First-principles data

| Compound | Space group | measured | Method | Bulk modulus B0 [GPa] |
|---|---|---|---|---|
| Sb₃Te₂Se₂ | C2/m | - | DFT (PBEsol) | 34 |
| AlGaSe₃ | Cmc2₁ | - | r2SCAN+D3(BJ) | 38 |
| Sc3ZnS | Cmcm | - | DFT (PBEsol) | 83 |
| V₂NiO₆ | Amm2 | - | SevenNet-0 (machine-learned potential) | 57 |
| HgSe | Cmc21 | HgSe (zinc blende, F-43m): bulk modulus = 51.6 GPa (high-pressure elastic constant measurement) | MACE-MPA-0 (machine-learned potential) | 40 |
| L12 Ni₃Ge | Pm3̄m | - | DFT (PBEsol) | 217 |
| GaInMo₂O₈ | C2 | - | MACE-MPA-0 (machine-learned potential) | 88 |
| AlB2-type WB2 | P6/mmm | WB2 (P63/mmc): bulk modulus = 349 GPa (powder, ultrasonic) | DFT (r2SCAN) | 335 |
| Nb₄BSi | P4/mcc | - | MACE-MPA-0 (machine-learned potential) | 212 |
| Ta2Nb5Co6 | R-3m | - | MACE-MPA-0 (machine-learned potential) | 207 |
| Ga₃Ag₂RhY₃ | P6̄2m | - | DFT (r2SCAN) | 86 |
| Cu₁₂WZn₂ | C2/m | - | PET-OMat-S (machine-learned potential) | 138 |